Calculated properties

According to PBE, tetragonal Nb2FeO6 (P42/mnm) has a volume of 12 Å³ per atom. Measurements on Nb2FeO6 (Pbcn) find a volume of 11.43 Å³/atom (diffraction).
At the r2SCAN+rVV10 level, trigonal Hg3O (P3121) shows a volume of 20 Å³ per atom.
At the r2SCAN level, tetragonal HoLiO2 (I41/amd) shows a volume of 13 Å³ per atom.
According to r2SCAN, tetragonal ZnFeMn6Si2 (I4/m) has a volume of 12 Å³ per atom.